InO(OH) (Pmn21) was studied in r²SCAN+rVV10, where its bulk modulus B equals 139 GPa.
Cr2N (P21/c) was studied in r²SCAN, where its bulk modulus B equals 134 GPa. When Cr2N (P-31m) is measured, the bulk modulus is 275 GPa.
BeTe (F-43m) was studied in r²SCAN+rVV10, where its bulk modulus B equals 61 GPa. Experiment gives it a bulk modulus of 66.8 GPa (zinc blende (B3), powder, 300 K).
Within r²SCAN, lead hafnium titanium oxide (Pb4Hf3TiO12) (Pc, monoclinic) is found to have a bulk modulus B of 130 GPa.
Within r²SCAN, ordered Cd0.5Zn0.5Br2 (I41cd, tetragonal) is found to have a bulk modulus B of 7 GPa.
Within r²SCAN, cubic KTaO3 is found to have a bulk modulus B of 211 GPa. When it is measured, the bulk modulus is 235 GPa (cubic perovskite, adiabatic).
Hf3B3N (R-3m, rhombohedral) was studied in r²SCAN, where its bulk modulus B equals 242 GPa.
Within r²SCAN+U, copper oxide (CuO) (P3221, trigonal) is found to have a bulk modulus B of 156 GPa.
Within r²SCAN+rVV10, Si2Te3 (P-31m, trigonal) is found to have a bulk modulus B of 17 GPa.
Within r²SCAN, yttrium copper silicide (YCu6Si2) (P4/mmm, tetragonal) is found to have a bulk modulus B of 136 GPa.
Within r²SCAN, NaCl-type BaO is found to have a bulk modulus B of 76 GPa. In experiments on it, the bulk modulus is 66.2 GPa (halite, isothermal).
Within r²SCAN, lithium strontium indium oxide (Li3Sr2InO4) (R3m, rhombohedral) is found to have a bulk modulus B of 47 GPa.
Within r²SCAN, SrMg2TeO6 (C2/m, monoclinic) is found to have a bulk modulus B of 89 GPa.
CsCl-type LuCu was studied in GGA-PBEsol, where its bulk modulus B equals 89 GPa.
iron silicide (Fe2Si3) (Pbcn, orthorhombic) (treated as non-magnetic) was studied in r²SCAN, where its bulk modulus B equals 203 GPa.
LiAu4 (I4/m) was studied in GGA-PBEsol, where its bulk modulus B equals 135 GPa.
Within r²SCAN+rVV10, lithium aluminum tin sulfide (LiAlSnS4) (I-4, tetragonal) is found to have a bulk modulus B of 32 GPa.
Within r²SCAN, lithium magnesium zirconium nitride (Li4MgZr15N20) (P4/m, tetragonal) is found to have a bulk modulus B of 241 GPa.
Within r²SCAN, the Mg-Cu-Sn compound MgCu2Sn (P63/mmc, hexagonal) is found to have a bulk modulus B of 89 GPa.
Within r²SCAN, magnesium manganese titanium oxide (Mg2MnTi3O8) (R3m, rhombohedral) is found to have a bulk modulus B of 172 GPa.
the W-Re compound WRe (P4/nmm, tetragonal) was studied in r²SCAN, where its bulk modulus B equals 339 GPa.
Within r²SCAN, Be3Sn2P4Se (P222, orthorhombic) is found to have a bulk modulus B of 79 GPa.
SiC2 (P42/mmc, tetragonal) was studied in r²SCAN, where its bulk modulus B equals 150 GPa.
Within r²SCAN, Sn2OIF (P21/m, monoclinic) is found to have a bulk modulus B of 20 GPa.